First-principles data

According to r²SCAN, rhombohedral MgCd2ZnS4 [R3m] has an electron effective mass m* of 0.20 m_0.
According to GGA-PBEsol, trigonal YGa5N6 [P-3m1] has an electron effective mass m* of 0.25 m_0.
According to DFT-LDA, orthorhombic ScCdInO4 [Imma] (uniaxial strain ∥ [100]: +3%) has an electron effective mass m* of 0.24 m_0.
At the DFT-LDA level, a sheet of ZrMo2O8 (+0.5% biaxial strain in its plane) shows an electron effective mass m* of 0.61 m_0.
At the GGA-PBE level, BaSrTi2O6 [Pm] (+1.5% uniaxial strain along [100]) shows an electron effective mass m* of 0.75 m_0.
According to LAK, trigonal ZrSn3S4Se4 [P3m1] ((0001) biaxial strain, ε = +1.2%) has an electron effective mass m* of 0.56 m_0.
At the rSCAN level, TiSi5N8 [F-43m] (remark: doubtful) shows an electron effective mass m* of 1.60 m_0.
According to DFT-LDA, In5Sc3N8 [P-42m] has an electron effective mass m* of 0.27 m_0.
According to GGA-PBEsol, Cs2CdPbBr6 [Fm-3m] has an electron effective mass m* of 0.26 m_0.
According to GGA-PBEsol, orthorhombic caesium lead bromide (under uniaxial strain of +2% in the [100] direction, other dimensions fixed) (remark: doubtful: the result may have an error that comes from the set-up or the analysis) has an electron effective mass m* of 0.61 m_0.
According to GGA-PBE, monoclinic LiBiHf2O6 [C2/m] ((001) biaxial strain, ε = -0.8%) has an electron effective mass m* of 1.54 m_0.
At the GGA-PBE level, Zn4SSeTe2 [R3m] shows an electron effective mass m* of 0.09 m_0.
At the GGA-PBEsol level, a sheet of Hf2ZrTiS8 shows an electron effective mass m* of 0.53 m_0.
According to GFN1-xTB (tight binding), Si2C3 [I-4m2] (-1.2% uniaxial strain along [001]) has an electron effective mass m* of 0.54 m_0.
At the SCAN level, monoclinic Y3Ga2Al3N8 [Pm] shows an electron effective mass m* of 0.26 m_0.
At the DFT-LDA level, rhombohedral AsPSeTe2 [R3m] shows an electron effective mass m* of 0.08 m_0.
At the GGA-PBEsol level, Li2BaTa2O7 [I4/mmm] (-0.75% uniaxial strain along [110]) shows an electron effective mass m* of 0.41 m_0.
At the DFT-LDA level, 15R-zinc monosulfide ((0001) biaxial strain, ε = -3%) shows an electron effective mass m* of 0.16 m_0. As measured, unstrained ZnS (F-43m) has an electron mass of 0.2 m_e (infrared cyclotron resonance in pulsed fields).
At the LAK level, hexagonal GeSiO4 [P-6m2] shows an electron effective mass m* of 0.54 m_0.
According to GGA-PBE, brownmillerite-type Sr2In2O5 (uniaxial strain ∥ [100]: +1.6%) has an electron effective mass m* of 0.28 m_0.
At the GGA-PBE level, monoclinic HfZrSn2Se8 [C2] (biaxially strained by -3% in the (010) plane, cell otherwise fixed) shows an electron effective mass m* of 0.58 m_0.
According to rev-vdW-DF2, monoclinic AlB2N3 [Cm] (P = 4 GPa) has an electron effective mass m* of 0.83 m_0.
According to PW91, LiBiCr4O8 [I-4m2] has an electron effective mass m* of 0.83 m_0.
At the GGA-PBEsol level, tetragonal SrAl2ZrO6 [P4/mmm] shows an electron effective mass m* of 0.59 m_0.
At the r²SCAN level, trigonal InScAl2N4 [P3m1] (biaxially strained by +2% in the (10-10) plane, cell otherwise fixed) shows an electron effective mass m* of 0.28 m_0.
According to r²SCAN, 4H-germanium carbide ((0001) biaxial strain, ε = +2%) (remark: doubtful) has an electron effective mass m* of 0.37 m_0.
According to GLLB-SC, Ca2WMoO8 [C2] (remark: doubtful) has an electron effective mass m* of 7.23 m_0.
According to optB88-vdW, tetragonal PbZrO2Se [P4/mmm] (P = 7.5 GPa) has an electron effective mass m* of 0.12 m_0.
At the WC level, a two-dimensional (2D) nanosheet of hafnium(IV) selenide shows an electron effective mass m* of 0.32 m_0.
According to GGA-PBE, trigonal lanthanum lutetium oxide [P-3m1] (remark: doubtful) has an electron effective mass m* of 1.19 m_0.
At the AM05 level, orthorhombic Ba2SrTi3O9 [Cmmm] (uniaxial strain ∥ [100]: -1.2%) shows an electron effective mass m* of 0.54 m_0.
At the DFT-LDA level, orthorhombic zirconium titanate [Pmmn] shows an electron effective mass m* of 0.86 m_0.